Calculated properties

[LDA+SOC] MgGeAs2 (I-42d), at 1.5 GPa: volume = 23.3 Å³/atom
[rVV10] NiFeS2 (#115): volume = 16.9 Å³/atom
[r²SCAN0] chalcopyrite CuInSe2: volume = 24.3 Å³/atom; vs lab value: volume = 24.24 Å³/atom (diffraction)
[SOGGA] Hg2Zn4S3Se3 (#156): volume = 22.6 Å³/atom
[PET-OMat-S+D3(BJ) (machine-learned potential)] Na3Ag3As2 (R-3m): volume = 22.2 Å³/atom
[PET-MAD-S 1.6 (machine-learned potential)] MgPbSnSe3 (#156): volume = 25.8 Å³/atom
[r2SCAN] InLaTe2 (#160): volume = 38.2 Å³/atom
[LDA] B1 PbSe: volume = 27.4 Å³/atom; vs lab value: volume = 28.67 Å³/atom (298 K, diffraction)